First-principles data

Ba₃ZrHf₂O₉ (barium zirconium hafnium oxide) (space group Cmmm, No. 65) / MACE-MPA-0 (machine-learned potential) / formation energy from the elements -3.48 eV per atom
WO3 (space group Pbca) / r2SCAN+rVV10 / formation energy from the elements -2.33 eV per atom; vs lab value: WO3 (monoclinic, P21/c): formation enthalpy = -842.7 kJ/mol (298 K)
ordered MnGa₀.₅Al₀.₅Sn (space group P4mm, No. 99) / DFT-r2SCAN / formation energy from the elements -0.09 eV per atom
CoAgSi₂ (cobalt silver silicide) (space group Pmn2₁, No. 31) / DFT-PBE / formation energy from the elements 0.02 eV per atom
Ba2AlTaO6 (space group Fm-3m) / DFT-PBEsol / formation energy from the elements -3.16 eV per atom
WSbI (space group P-6m2, No. 187) / SevenNet-l3i5 (machine-learned potential) (remark: doubtful: it includes the strain energy of another functional's geometry) / formation energy from the elements 0.37 eV per atom
MgTiO₃ (magnesium titanium oxide) (space group R3m, No. 160) / DFT-PBE / formation energy from the elements -2.68 eV per atom; vs lab value: MgTiO3 (R-3): formation enthalpy = -1571.8 kJ/mol (298 K)
ScAlO₃ (scandium aluminum oxide) (space group C2/m, No. 12) / DFT-PBEsol / formation energy from the elements -3.36 eV per atom
fluorite-type Al₂Pt (space group Fm-3m, No. 225) / PET-OMAD-S (machine-learned potential) / formation energy from the elements -0.86 eV per atom; vs lab value: formation enthalpy = -252 kJ/mol (quoted from the de Boer and Pretorius compilations)
Al₆GaNAs₆ (space group Cm, No. 8) / DFT-r2SCAN / formation energy from the elements -0.62 eV per atom
Ti₂Hf₃Nb₂C₇ (titanium hafnium niobium carbide) (space group Imm2, No. 44) / DFT-PBEsol / formation energy from the elements -0.89 eV per atom
CoNi2F6 (space group P42/mnm) / PBE+U / formation energy from the elements -2.36 eV per atom
RuNi₂Ge (ruthenium nickel germanide) (space group Fm-3m, No. 225) / DFT-PBE / formation energy from the elements 0.09 eV per atom
ZrSi₄C₅ (space group R3m, No. 160) / DFT-PBE / formation energy from the elements -0.12 eV per atom
YTaS₄ (yttrium tantalum sulfide) (space group C2/c, No. 15) / DFT-PBE / formation energy from the elements -1.36 eV per atom
TiTaC₂ (titanium tantalum carbide) (space group Imma, No. 74) / DFT-PBEsol / formation energy from the elements -0.85 eV per atom